Calculations on rhombohedral SrLa2SnO6 (R3, rhombohedral) (R3 ordering, 71% unlike pairs) with DFT-HSE06 (remark: doubtful: a label or description may not fit the structure that was computed) yield a calculated band gap of 5.10 eV. With LDA (VWN), we obtain for Ti2VSi3 (Amm2) (-1% biaxial strain in the (010) plane) a calculated band gap of 0.00 eV. With DFT-HSE06, we obtain for triclinic KHSeO3 (P-1, triclinic) a calculated band gap of 5.76 eV. With DFT-PBEsol, we obtain for rhombohedral Mn3WO6 (R-3, rhombohedral) (remark: not the ground state) a calculated band gap of 0.30 eV. Calculations on orthorhombic RbAu2As (Cmcm, orthorhombic) (lattice parameters set to CsAu2As values) with DFT-HSE06 yield a calculated band gap of 1.58 eV. With DFT-PBEsol, we obtain for cubic antiperovskite Ba3SnO ((110) in-plane biaxial strain of +3.6%) a calculated band gap of 0.00 eV. With HSE06+D3, we obtain for CS2 (Pnma) a calculated band gap of 4.16 eV. Calculations on Sn3WTe2S2Se4 (Pm) with N12-SX yield a calculated band gap of 0.00 eV. Calculations on monoclinic PtNb2Se6 (C2/m, monoclinic) (pressurized to 2 GPa) with DFT (LDA) yield a calculated band gap of 0.00 eV. Calculations on tetragonal YZnSn2 (P4/nmm, tetragonal) (under uniaxial strain of +2.4% in the [100] direction) with vdW-DF2 yield a calculated band gap of 0.00 eV. When LiNiO2 (R-3m) is measured, the band gap is 0.4 eV (powder). Calculations on layered LiNiO2 with DFT-r2SCAN yield a calculated band gap of 0.00 eV. With TASK, we obtain for monoclinic C2H12B2N2 (P21/c, monoclinic) a calculated band gap of 8.31 eV. With HSE06+D3, we obtain for orthorhombic C4H9NSe3 (P212121, orthorhombic) a calculated band gap of 1.84 eV. With DFT-HSE06, we obtain for Rh2Pd3Pt3 (C222) a calculated band gap of 0.00 eV. Calculations on trigonal CsK5P2 (P3m1, trigonal) with rev-vdW-DF2 (remark: doubtful: the gap is so narrow that the bands may be crossed or inverted) yield a calculated band gap of 0.07 eV. With DFT-PBEsol, we obtain for trigonal TiSn4C5 (P3m1, trigonal) a calculated band gap of 0.91 eV. With DFT-HSE06, we obtain for Zr3Pd4Sb2As2 (I-42m) (on the lattice of Zr3Ni4Sb2As2) a calculated band gap of 0.00 eV. Calculations on orthorhombic FeCoMn (Pnma, orthorhombic) (under uniaxial strain of -1% in the [010] direction) with DFT-HSE06 yield a calculated band gap of 0.00 eV. With DFT (LDA), we obtain for tetragonal Ni9Al2Si (P4/mmm, tetragonal) (pressurized to 1.5 GPa) a calculated band gap of 0.00 eV. Calculations on rhombohedral LaZnGeI (R-3m, rhombohedral) ((0001) in-plane biaxial strain of +3.6%) with DFT (LDA) yield a calculated band gap of 0.26 eV. With PBEsol+SOC, we obtain for orthorhombic CrSCl (Pmmn, orthorhombic) ((001) in-plane biaxial strain of +1%) a calculated band gap of 0.22 eV. Calculations on MgNbOsAl (F-43m) with PBE0 yield a calculated band gap of 1.46 eV. Calculations on orthorhombic Cu2TeS (Cmc21, orthorhombic) with optPBE-vdW yield a calculated band gap of 0.00 eV. Calculations on orthorhombic Rb2PbSe2 (Ibam, orthorhombic) with DFT-HSE06 yield a calculated band gap of 2.02 eV.